Within DFT-HSE06, a (110)-oriented surface of magnesium tin nitride MgSnN$_{2}$ [I-42d] (3.4-Å-thick slab) is found to have a calculated lowest direct bandgap of 2.410 eV. Experiment gives bulk MgSnN2 (alloy, Fm-3m) a band gap of 2.3 eV.
Within r²SCAN+D3(BJ), a Ga dopant on a Te site in SnTeS$_{4}$ [Pmn2$_{1}$] (on 1 of 4 sublattice sites) (remark: doubtful: the moment doesn't fit the electron count, so bands are partly filled on this k-mesh) is found to have a net magnetic moment of the simulation cell (spin only) of 0.537 μ_B and a maximum local spin moment of 0.061 μ_B.